Calculated properties

r2SCAN predicts that FeGeO3 clinopyroxene in C2/c has a volume of 11.3 Å³ per atom. In experiments on it, the volume is 11.41 Å³/atom (diffraction). r2SCAN+rVV10 predicts that FeCoPt₆Cu₈ in P1̄, no. 2 has a volume of 13.1 Å³ per atom. PBEsol gives Mg₄ZnSTe₂Se₂ in P1, no. 1 a volume of 27.1 Å³ per atom. MACE-MPA-0 (machine-learned potential) predicts that CaMg₅Ag₂ in Immm, no. 71 has a volume of 23.6 Å³ per atom. HSE06 gives Sb₂Se₃ in P2₁/m, no. 11 a volume of 30.0 Å³ per atom. In experiments on Sb2Se3 (Pnma), the volume is 27.09 Å³/atom (diffraction). PBEsol gives PtAg in Pmmn, no. 59 a volume of 15.8 Å³ per atom. HSE06 gives CsTl₂NbTeSe₃ in Cm, no. 8 a volume of 36.9 Å³ per atom. r2SCAN gives LaAg₂Al₂ in Fmmm, no. 69 a volume of 21.5 Å³ per atom. PBEsol gives La₄PtSeS₂ in Imma, no. 74 a volume of 25.9 Å³ per atom. r2SCAN predicts that Ta2PtPd4 in C2/m has a volume of 15.5 Å³ per atom. r2SCAN gives RhAl₂ in I4/mmm, no. 139 a volume of 13.9 Å³ per atom. HSE06 gives TaNb4 in I4/m a volume of 17.9 Å³ per atom.